Sc2Pd2Zn (space group Immm) by MS-PBEl → computed VBM–CBM gap 0.00 eV
TiRh2Ge2 (space group I4/mmm) by DFT (LDA) → computed VBM–CBM gap 0.00 eV
GeVTe3 (space group R-3), on the lattice of GeCrTe3 by DFT-HSE06 (remark: doubtful) → computed VBM–CBM gap 0.87 eV
YNi2B2C (space group I4/mmm), +2.4% biaxial strain in the (100) plane, other dimensions held by DFT-r2SCAN → computed VBM–CBM gap 0.00 eV [experiment: unstrained YNi2B2C (I4/mmm): band gap = 0 eV (a metal, no gap)]
MnGaGe (space group P4/nmm), -2.4% biaxial strain in the (100) plane by HISS → computed VBM–CBM gap 0.00 eV
Ga2GeS (space group I-42d) by HISS → computed VBM–CBM gap 2.02 eV
Pd3FeZn2 (space group P4/mmm), on the lattice of Pd3FeCu2 by HSEsol → computed VBM–CBM gap 0.00 eV
TaMo2 (space group P4/mmm) by vdW-DF2 → computed VBM–CBM gap 0.00 eV
CrWF6 (space group R-3) by HISS → computed VBM–CBM gap 2.66 eV
Ag2AlBTe2Se2 (space group C2) by DD-r2SCANH → computed VBM–CBM gap 2.21 eV
MgCdPb4S2Se4 (space group Cm) by HLE17 → computed VBM–CBM gap 1.90 eV
Mg2AlGa3O8 (space group R-3m), under +4.5% shear between [11-20] and [1-100] by DFT-HSE06 → computed VBM–CBM gap 5.34 eV
Ba2SrZn3O6 (space group C2) by HISS → computed VBM–CBM gap 4.73 eV
BaCu3 (space group R-3m) by DFT-HSE06 → computed VBM–CBM gap 0.00 eV
LaLuV2O8 (space group I-4m2), using the LuInV2O8 cell parameters by DFT-PBEsol → computed VBM–CBM gap 2.84 eV
K2TiF6 (space group Fm-3m) by DFT-HSE06 → computed VBM–CBM gap 7.32 eV